{"formula": "α-LiNH2", "sg": "I-4", "xc": "r²SCAN+rVV10", "volume per atom [A^3/atom]": 7.7, "measured": "volume 8.13 Å³/atom (diffraction)"}
{"formula": "orthorhombic VMgAgO4", "sg": "Pnma", "xc": "DFT-r2SCAN", "volume per atom [A^3/atom]": 12.0}
{"formula": "rock-salt scandium antimonide", "sg": "Fm-3m", "xc": "DFT-PBE", "volume per atom [A^3/atom]": 25.5, "measured": "volume 25.05 Å³/atom (diffraction)"}
{"formula": "trigonal SnGaBaH", "sg": "P3m1", "xc": "r²SCAN+rVV10", "volume per atom [A^3/atom]": 23.8}
{"formula": "tetragonal MoGeSi", "sg": "P4/nmm", "xc": "DFT-r2SCAN", "volume per atom [A^3/atom]": 14.2}
{"formula": "NaBaH3", "sg": "R-3c", "xc": "DFT-r2SCAN", "volume per atom [A^3/atom]": 15.8}
{"formula": "RbRhPtPb2", "sg": "I-4m2", "xc": "DFT-PBE", "volume per atom [A^3/atom]": 29.1}
{"formula": "monoclinic Hg3PbNa2Cl12", "sg": "P2/m", "xc": "HSE06+D3", "volume per atom [A^3/atom]": 27.0}
{"formula": "tetragonal Mg2K3F7", "sg": "I4/mmm", "xc": "DFT-r2SCAN", "volume per atom [A^3/atom]": 13.8}
{"formula": "monoclinic BiTlO2", "sg": "P2/c", "xc": "r²SCAN+rVV10", "volume per atom [A^3/atom]": 19.9}
{"formula": "cubic Mg3Sc", "sg": "I-43m", "xc": "DFT-r2SCAN", "volume per atom [A^3/atom]": 23.2}
{"formula": "trigonal indium tellurate", "sg": "P321", "xc": "r²SCAN+rVV10", "volume per atom [A^3/atom]": 12.3}
{"formula": "rhombohedral Cu15Sr2Ba2", "sg": "R-3m", "xc": "DFT-PBE", "volume per atom [A^3/atom]": 20.2}
{"formula": "trigonal lead dioxide", "sg": "P-3m1", "xc": "rev-vdW-DF2", "volume per atom [A^3/atom]": 14.9, "measured": "PbO2 (P42/mnm): volume 13.87 Å³/atom (diffraction)"}
{"formula": "cubic NbDyRa2O6", "sg": "Fm-3m", "xc": "DFT-r2SCAN", "volume per atom [A^3/atom]": 15.6}
{"formula": "tetragonal Pd2LuCa", "sg": "P4/mmm", "xc": "DFT-r2SCAN", "volume per atom [A^3/atom]": 20.9}